Compound  Symmetry  Case  Theory  Remark  Calculated energy gap [eV]  experiment
PrAsTe  Pnma  -  GGA-PBEsol  -  0.00  -
U2PN2  P-3m1  (10-11) surface, 11.6 Å film  GGA-PBEsol  -  0.00  -
Hf-Au-Zn compound HfAuZn4  P6/mmm  -  HISS  -  0.00  -
Y-Pd-In-Al compound Y3PdIn2Al3  P-62m  (10-10) face, 18.5 Å thick film  HSE06  -  0.00  -
cadmium magnesium telluride (CdMg3Te4)  Pmm2  -  r²SCAN  -  2.46  CdMg3Te4 (alloy, F-43m): band gap = 2.8 eV (film)
Ti-Nb-Mo compound TiNbMo  P3m1  -  GGA-PBEsol  -  0.00  -
Na3CoO2  P42/mnm  (100) surface, 4.6 Å film  GGA-PBEsol  -  0.65  -
beryllium mercury telluride (BeHg4Te5)  -  (010) surface slab, thickness t ≈ 9 Å (ordered-cell indices)  HSE06  -  1.57  -
Ga4AlP4Sb  Cm  -  HISS+SOC  -  1.67  -
SnGe2  I41/amd  (001) surface, 18.0 Å film, hydrogen-capped  PBEsol+D3  -  0.00  -
InGaAl2P2Sb2  Cm  -  GGA-PBEsol  doubtful: the gap is so narrow that the bands may be crossed or inverted  0.06  -
Hf-Zr-Sn compound HfZrSn  Pnma  (1 0 0) face, 11.7 Å thick film  HISS+SOC  -  0.00  -
Ca2AuO2Br  R-3m  -  r²SCAN  -  3.25  -
Pd2AuZn  Fm-3m  -  HSE03  -  0.00  -
hafnium zirconium niobium nitride (HfZr2NbN4)  R-3m  (11-20) face, 4.8 Å thick film  TM  -  0.00  -
CsYSnCl6  P312  (11-20) surface, 14.3 Å film  LDA  -  3.56  -